DFT results

## Sn5GeSi4 (R3m, no. 160)
PET-MAD-S 1.6 (machine-learned potential) results
elastic constant C44: 23.81 GPa
Poisson's ratio (Hill average): 0.293
Vickers hardness (empirical estimate): 3.988 GPa
longitudinal speed of sound in a polycrystal: 4.379 km/s
transverse speed of sound in a polycrystal: 2.369 km/s
elastic Debye temperature: 260.9 K

## Zn2SnSiO6 (R3), -2.4% biaxial strain in the (0001) plane
r2SCAN meta-GGA results
remark: doubtful
hole mass (harmonic mean over directions): 1.785 m_e

## zincblende SiC, +1.5% (110) biaxial strain
PBE+D3(BJ) results
volume: 10.5 Å³/atom
expt.: unstrained SiC (F-43m): volume 10.35 Å³/atom (diffraction)

## ZnSiN2 (R3m, no. 160), pressurized to 10 GPa
MS2 results
remark: doubtful
electron effective mass: 0.25 m_e

## HfSi5N8 (I-4)
PET-OMat-S (machine-learned potential) results
formation energy: -1.05 eV/atom

## AuNi3 (Pmmm, no. 47)
EAM (force field) results
volume: 12.5 Å³/atom

## SrAl2TiO6 (R32, no. 155)
MACE-MPA-0 (machine-learned potential) results
formation energy: -2.93 eV/atom

## TiO2 (P3221, no. 154), (0001)-plane biaxial strain: +1.5%, cell clamped out of plane
GFN1-xTB (tight binding) results
remark: doubtful
electron effective mass: 2.03 m_e
expt.: unstrained TiO2 (anatase, I41/amd): electron mass 1 m_e (smallest effective mass, slightly oxygen-deficient)